Simulation summary

Formula  Space group  experimental value  Functional  Formation energy [eV/atom]
Y5Sn3  P6_3/mcm, hexagonal  formation enthalpy = -582.4 kJ/mol, or -0.7545 eV/atom (calorimetry)  r2SCAN  -0.87
δ-yttrium dihydride  Fm-3m, cubic  formation enthalpy = -225 kJ/mol  HSE06+D3  -0.86
Bi2Hg3S2Cl8  C2/m  -  PBEsol  -0.78
sulvanite-type copper niobium sulfide  -  -  r2SCAN  -0.71